DFT results

When YInGa₂O₆ in R3, rhombohedral is calculated with MACE-MPA-0 (machine-learned potential), the elastic modulus C44 is 57.10 GPa, the Poisson's ratio from the Hill-averaged bulk and shear moduli is 0.304, the longitudinal sound speed in the polycrystalline material is 5.960 km s⁻¹, the polycrystalline transverse sound velocity is 3.163 km s⁻¹ and the θD from elastic constants is 463.3 K.
When MnCr₂S₄ in C2/m, monoclinic (+2.4% uniaxial strain parallel to [010]) is calculated with revTPSS, the largest atomic spin magnetic moment is 3.889 μ_B. As measured, unstrained MnCr2S4 (Fd-3m) has an ordered moment of 4.7 μB (for Mn, at 4.2 K, by neutron diffraction).
We ran r2SCAN on RuSi₂ in I4/mmm, tetragonal (remark: doubtful: it includes the strain energy of another functional's geometry) and found that its E_form is -0.18 eV per atom. When RuSi2 (phase not stated) is measured, the formation enthalpy is -16 kcal/mol (298 K).
When Ta₂MoReS₈ in Cm, monoclinic ((100) biaxial strain, ε = -1.2%) is calculated with r2SCAN+D3(BJ), the energy relative to the unstrained structure is 4.928 meV atom⁻¹ and the ⟨σ∥⟩ (tension positive) is -3.378 GPa.